Computed values

PBE+D3(BJ) run on SnSSe in Cm finished: unit-cell edge length a = 13.59 Å, unit-cell edge length b = 3.759 Å, cell length c = 8.754 Å, density = 5.267 g cm⁻³, mean nearest-neighbour distance = 2.625 Å, lattice angle β of the conventional cell = 103.6 deg
DFT-PBE run on TaSrSbO6 in F-43m finished: mean atomic volume = 13.9 A^3/atom
DFT-PBEsol run on W2MoGe2Si4 in Cm, -4.5% uniaxial strain along [010], other dimensions held finished: DOS within ~0.2 eV of EF = 0.174 states/eV per atom, ΔE vs. the undeformed cell = 38.77 meV per atom, axial stress under uniaxial loading (tensile positive) = -20.67 GPa
DFT-PBEsol run on CrMo5Zr2N8 in P2/m, +1.2% (001) biaxial strain finished: unit-cell edge length a = 5.014 Å, unit-cell edge length b = 2.915 Å, cell length c = 11.23 Å, density = 8.357 g cm⁻³, mean nearest-neighbour distance = 2.141 Å, min. Zr–1NN distance = 2.236 Å
DFT-PBE run on InAgI2, 2D form, uniaxial strain of -1.6% parallel to the shortest primitive vector finished: E_vac − E_VBM = 5.54 eV
SevenNet-0 (machine-learned potential) run on Ga2AsBi in P3m1, uniaxially strained by +1% along [1-100] finished: mean atomic volume = 28.3 A^3/atom
DFT-PBE run on Ni3Co3RuFe in P-4m2, uniaxially strained by -2% along [100] finished: cell length c = 7.105 Å, density = 9.305 g cm⁻³, mean nearest-neighbour distance = 2.489 Å, min. Ru–1NN distance = 2.522 Å, longest Ru–X distance (X = first-shell neighbor) = 2.569 Å, mean strain normal to the load axis = 0.780 %
DFT-PBE run on NiVSi in P-62m, constrained to the VRuSi lattice finished: total magnetic moment per atom = 0.28 Bohr magnetons per atom
MACE-MPA-0 (machine-learned potential) run on hexagonal close-packed Al, hexagonal close-packed starting structure finished: Voigt–Reuss–Hill shear modulus = 18.83 GPa, Young's modulus E in the Hill approximation = 52.21 GPa, structural energy difference ΔE relative to the fcc phase = 18.20 meV per atom; vs experimental value: Al (fcc, Fm-3m): shear modulus = 27 GPa, Young's modulus = 70 GPa
DFT-PBE run on Sc3Ga2N5 in R-3m finished: calculated smallest direct gap = 1.093 eV
HSE06@PBE run on AlCl3 in C2/m finished: calculated energy gap = 6.60 eV
GFN1-xTB (tight binding) run on AlB5N6 in P-62m, pressurized to 1.5 GPa finished: directional harmonic mean hole mass ⟨1/mh*⟩⁻¹ = 1.347 m₀
DFT (r2SCAN) run on AgZr in R-3m finished: DOS within ~0.2 eV of EF = 0.994 states/eV per atom, average vF = 4.211 10⁵ m/s, energy difference ΔE with respect to the P4/nmm phase = 260.8 meV per atom
PBE+D3(BJ) run on BiSbTe3 in Cm finished: unit-cell edge length a = 15.38 Å, unit-cell edge length b = 4.277 Å, cell length c = 9.692 Å, density = 7.451 g cm⁻³, mean nearest-neighbour distance = 2.940 Å, lattice angle β of the conventional cell = 94.12 deg
DFT-PBE run on 3C-SiC finished: Poisson's ratio (Voigt–Reuss–Hill average) = 0.152, empirically estimated Vickers hardness = 29.09 GPa, longitudinal wave velocity of the polycrystalline aggregate = 12.15 km/s, S-wave velocity of the polycrystalline material = 7.783 km/s, θD from the mean sound velocity = 1164 K; vs experimental value: Poisson's ratio = 0.17 (3C, 298 K, isotropic aggregate average from single-crystal elastic constants), microindentation hardness = 2500 kgf/mm², or 24.52 GPa (β, cubic), longitudinal speed of sound = 11.2 km/s (cubic), Debye temperature = 1200 K (3C); SiC (phase not stated): transverse speed of sound = 7.5 km/s (ceramic, 298 K, hot-pressed)
DFT-PBE run on CoFe4B2Si in I4/mcm finished: total magnetic moment per atom = 0.88 Bohr magnetons per atom; vs experimental value: CoFe4B2Si (alloy, tetragonal Cr5B3 type, I4/mcm): saturation moment per atom = 0.905 μB (5 K, SQUID magnetometry)
DFT-PBE run on Sn2CoCu4Ag in R3m finished: DOS within ~0.2 eV of EF = 0.470 states/eV per atom
DFT-PBEsol run on MgSiN2 in R-3m finished: heat of formation = -1.11 eV/atom
RPBE run on ω-Ta in P6/mmm finished: DOS within ~0.2 eV of EF = 1.109 states/eV per atom, average vF = 4.334 10⁵ m/s
BLYP run on TaTe2, sheet finished: electron work function = 4.16 eV
DFT-PBEsol run on Ni3Sn4 in C2/m, -0.5% biaxial strain in the (001) plane finished: longest Ni–X distance (X = first-shell neighbor) = 2.728 Å, out-of-plane strain normal to (001) = 0.448 %
r²SCAN+D3(BJ) run on Mg4NPCl2 in I-4m2 finished: calculated energy gap = 2.25 eV
AM05 run on Ni2Pd2GeSi3 in Pm finished: heat of formation = -0.53 eV/atom
DFT-PBEsol run on Ca2BiNbO6 in Pmm2 (remark: doubtful) finished: directional harmonic mean hole mass ⟨1/mh*⟩⁻¹ = 1.181 m₀
MACE-MPA-0 (machine-learned potential) run on NiPdCoMn in Pmm2 finished: heat of formation = -0.01 eV/atom
DFT-PBEsol run on ordered Si0.5Ge0.5 in P3m1 finished: heat of formation = 0.03 eV/atom
PW91 run on Al8CuRh2Ta in Cmmm (remark: doubtful: it includes the strain energy of another functional's geometry) finished: heat of formation = -0.32 eV/atom
PET-OMat-S (machine-learned potential) run on ZrHf5CN5 in Cm, uniaxially strained by -0.8% along [001] finished: ΔE vs. the undeformed cell = 0.807 meV per atom, axial stress under uniaxial loading (tensile positive) = -2.725 GPa
DFT (r2SCAN) run on GaInSeTe in Ima2, -2.4% (001) biaxial strain finished: ΔE vs. the undeformed cell = 5.880 meV per atom, average in-plane stress (tensile positive) = -1.326 GPa
DFT-PBEsol run on MgCu3PdV3 in P4mm, -2.4% (001) biaxial strain finished: ΔE vs. the undeformed cell = 7.875 meV per atom, average in-plane stress (tensile positive) = -4.155 GPa
PBE+D3(BJ) run on NiRuCl6 in C2 finished: DOS within ~0.2 eV of EF = 0.538 states/eV per atom, maximum spin magnetic moment on a single atom = 1.182 Bohr magnetons
MACE-MPA-0 (machine-learned potential) run on Al3GaMg2O8 in Cm, uniaxially strained by +0.75% along [010] finished: mean atomic volume = 10.4 A^3/atom